{"formula": "PdH", "sg": "Fm-3m", "case": "+0.8% biaxial strain in the (001) plane", "xc": "r2SCAN", "cell volume per atom [Å³/atom]": 8.7, "measured": "unstrained PdH (Fm-3m): volume = 8.12 Å³/atom (diffraction)"}
{"formula": "PbGe3Se4", "sg": "Cm", "case": "+2% biaxial strain in the (010) plane", "xc": "PBEsol", "cell volume per atom [Å³/atom]": 24.3}